Calculated properties

Calculations on Fe4AlSi3 (iron aluminum silicide) [P4/mmm, tetragonal] with r²SCAN yield a bulk modulus of 255 GPa.
Calculations on LiO12P4Tb [C2/c, monoclinic] with r²SCAN yield a bulk modulus of 61 GPa.
Calculations on NiWO4 (nickel tungsten oxide) [P2/c, monoclinic] with r²SCAN yield a bulk modulus of 175 GPa. When it is measured, the bulk modulus is 137 GPa (monoclinic wolframite, powder, high-pressure synchrotron XRD).
With r²SCAN, we obtain for FFeO4S [P4/n, tetragonal] a bulk modulus of 77 GPa.